DFT results

* zinc-blende magnesium selenide (F-43m): r2SCANh calculated minimum vertical gap between the valence and conduction bands 3.86 eV, calculated Eg^SOC 3.74 eV, ρ 3.26 g/cm^3, energy relative to competing phases 5 meV per atom; vs lab value: band gap 4.05 eV (zinc blende, 300 K); MgSe (rock salt, Fm-3m): density 4.21 g/cm³
* CuAu-ordered silver indium sulfide: DFT-HSE06 calculated minimum vertical gap between the valence and conduction bands 1.33 eV, ρ 4.81 g/cm^3, energy relative to competing phases 11 meV per atom; vs lab value: AgInS2 (chalcopyrite, I-42d): band gap 1.87 eV (direct), density 5 g/cm³ (low-temperature form)
* calcium aluminum antimonide (Ca3AlSb3) (Pnma): DFT-HSE06 calculated minimum vertical gap between the valence and conduction bands 0.81 eV; vs lab value: band gap 0.65 eV
* Sr3CaHf4O12 (Pm): DFT-HSE06 calculated minimum vertical gap between the valence and conduction bands 5.91 eV, ρ 7.47 g/cm^3, energy relative to competing phases 7 meV per atom
* bismuth ruthenium oxide (BiRuO5) (P1): DFT-HSE06 calculated minimum vertical gap between the valence and conduction bands 1.26 eV, calculated Eg^SOC 1.04 eV
* copper cadmium gallium sulfide (CuCdGaS3) (C222_1): DFT-HSE06 calculated minimum vertical gap between the valence and conduction bands 1.89 eV, calculated Eg^SOC 1.88 eV, ρ 4.51 g/cm^3, energy relative to competing phases 21 meV per atom
* strontium cadmium oxide (SrCd3O4) (Cmmm): DFT-HSE06 calculated minimum vertical gap between the valence and conduction bands 1.43 eV
* FeSi-type ruthenium monosilicide (P2_13): DFT-r2SCAN calculated minimum vertical gap between the valence and conduction bands 0.38 eV; vs lab value: band gap 0.26 eV (electrical transport)